DFT (PBEsol) predicts that Nb8CuNi3Ga12 (R-3m) has a formation energy of -0.43 eV/atom.
hybrid DFT (HSE06) gives ScCuGa2 (Cmcm) a volume of 16.2 Å³/atom.
DFT (PBEsol) gives Ba3LaZn4 (P4/mmm) a volume of 29.9 Å³/atom.
HISS predicts that Au5Zn3 (P4/mmm) has a calculated band gap of 0.00 eV.
DFT (PBEsol) predicts that CuAsN2 (Fdd2) (ordered, space group I-4) has a reflectance at 589 nm of 32.55 %, a refractive index at 589 nm of 3.098, an extinction coefficient at 589 nm of 1.256, a refractive index at 193 nm of 2.269 and an extinction coefficient at 193 nm of 1.329.
DFT (r2SCAN) predicts that Sr2CuPd3P4 (P-4m2) (on the lattice of Sr2CuNi3P4) has a density of states within about 0.2 eV of the Fermi level of 0.319 states/eV per atom.
DFT (r2SCAN) gives Sc8Co4SnSb3 (Cm) a density of states within about 0.4 eV of the Fermi level of 0.377 states/eV per atom.
GW (G0W0@r²SCAN) predicts that KInP2S7 (C2) (under 0.5 GPa) has a calculated smallest direct gap of 3.760 eV.
hybrid DFT (HSE06) predicts that C4H12Cl2CoN20 (P4nc) (under 16 GPa) has a calculated band gap of 3.29 eV.
hybrid DFT (HSE06) gives FeCo2Ir2ZnGa2 (Fmm2) (remark: doubtful: it includes the strain energy of another functional's geometry) an energy relative to the P4mm order of -25.22 meV/atom.
hybrid DFT (HSE06) gives Sr4CoNi3Ga8 (Cm) a calculated band gap of 0.00 eV.
PBEsol+DMFT gives cubic perovskite BaNbO3 (under 3 GPa) a largest lasting moment of a d shell in the paramagnet of 0.170 μB, a largest instantaneous moment of a d shell of 1.486 μB and a mass enhancement of the quasiparticles of 1.228.
PET-OMAD-S (machine-learned potential) predicts that In4AlP3As2 (Imm2) has a formation energy of -0.26 eV/atom.
DFT (PBEsol) predicts that marcasite-type NiSe2 (Pnnm) has a bulk modulus of 110 GPa.
DFT (PBEsol) predicts that W3MoO12 (Pmm2) (+0.5% biaxial strain in the (010) plane) (remark: doubtful) has a hole mass (harmonic mean over directions) of 1.649 m_e.
rev-vdW-DF2 gives MoSTe (P6_3mc) a formation energy of -0.60 eV/atom.
rVV10 gives C7H8N4Te (P21) an electron effective mass of 4.66 m_e.
hybrid DFT (HSE06) predicts that YCuSnS3 (P2_1/m) ((001) in-plane biaxial strain of +1.5%) has a lattice constant a of 4.082 Å, a lattice constant b of 10.40 Å, a lattice constant c of 6.642 Å, a density of 4.513 g/cm³, a mean distance to the nearest neighbour of 2.467 Å and a shortest distance from Sn to its first shell of neighbours of 2.677 Å.
PBEsol+DMFT gives CoGa2 (P4/mmm) a largest lasting moment of a d shell in the paramagnet of 0.119 μB, a largest instantaneous moment of a d shell of 1.368 μB and a mass enhancement of the quasiparticles of 1.249.
EAM (force field) predicts that B2 TiAu (Pm-3m) (under 2.5 GPa) has a volume of 17.7 Å³/atom. In experiments on TiAu (Pm-3m) at ambient pressure, the volume is 17.23 Å³/atom (diffraction).
evGW0@PBEsol gives InAl4AsSb4 (Imm2) a calculated smallest direct gap of 1.662 eV.
DFT (r2SCAN) gives ludlockite PbFe4As10O22 (remark: not the ground state) a magnetic moment of 0.54 μB/atom.
DFT (r2SCAN) gives Lu3Co2Zn (P4/mmm) (lattice fixed to that of Y3Co2Zn) a magnetic moment of 0.18 μB/atom.
MEAM (force field) predicts that CrMn3Ni2 (Amm2) ((001) in-plane biaxial strain of +0.8%) has a volume of 12.0 Å³/atom.
DFT (r2SCAN) predicts that Sn3GeN2 (P6_3/mmc) has a volume of 17.0 Å³/atom.
SOGGA predicts that Pt3Ni4Ge4 (P3m1) (under uniaxial strain of +2.4% in the [0001] direction) has a calculated band gap of 0.00 eV.
PET-OMat-S (machine-learned potential) gives Pt2NiGa (P4/mmm) a formation energy of -0.43 eV/atom.
HSE12s predicts that CaCrBr6 (R-3) (remark: doubtful: the run may have ended in a false, metastable or unconverged electronic or spin state) has a density of states within about 0.2 eV of the Fermi level of 0.475 states/eV per atom, a spin polarisation near the Fermi level of 99.52 % and an elastic constant C44 of -13.28 GPa.
DFT-LDA predicts that C6H4ClAs3 (P-1) has an electron effective mass of 0.76 m_e.
r²SCAN+rVV10 gives Sr4ZnCdPb4O2S12 (P-4) a formation energy of -1.22 eV/atom.
hybrid DFT (HSE06) gives AuScO2 (R-3m) a formation energy of -2.33 eV/atom.
OFR2 predicts that Ru3CoAgAl4 (Fmm2) (+3.6% biaxial strain in the (001) plane) has a magnetic moment of 0.29 μB/atom.